Simulation summary

- ZrNb3C2N2 (P4/mmm): PBEsol DOS within ~0.4 eV of EF 0.387 states/eV per atom
- In2Ti2O7 (C2/m), (110) surface, 5.2 Å film: WC ionization potential (IP) 6.92 eV
- monoclinic NiCo (C2/m): PBEsol DOS within ~0.2 eV of EF 1.068 states/eV per atom, Fermi velocity averaged over the Fermi surface 2.779 10⁵ m/s, spin polarisation in the vicinity of the Fermi level -71.53 %, largest local spin magnetic moment μ_spin 1.641 μ_B; vs experiment: NiCo (alloy, Fm-3m): ordered moment 1.8 μB (for Co, neutron diffuse scattering)
- Ti2Co3NiAl10 (Amm2): HSE06 average volume per atom 13.5 Å^3/atom
- orthorhombic ZrPbF6(1 1 0) surface (Cmme), 9.3-Å-thick slab: vdW-DF-C09 ionization potential (IP) 8.48 eV
- monoclinic Ni6Pd2Fe(0 1 0) surface (C2/m), 7.1-Å-thick slab: HSE03 (remark: doubtful: it includes the strain energy of another functional's geometry) γ_surf 1.60 J/m2
- rhombohedral Al4NP3(11-20) surface (R3m), 5.5-Å-thick slab: HSE06 electron affinity χ 4.62 eV
- monoclinic Ga2CuAgSe2Te2 (C2), Zn incorporated on the Ga sublattice (Zn_Ga) (site 1 of 2), x_Zn = 10%: r²SCAN calculated largest eigenvalue gap in the neighborhood of the Fermi level 0.585 eV, calculated energy separation between the highest filled and lowest empty states 0.000 eV